LaErO3 (Pnma): calculated and measured properties

Volume. Measurements give 15.00 Å³/atom (diffraction). Calculations give 15.19 Å³/atom with PBE, 14.91 Å³/atom with r2SCAN and 14.87 Å³/atom with HSE06.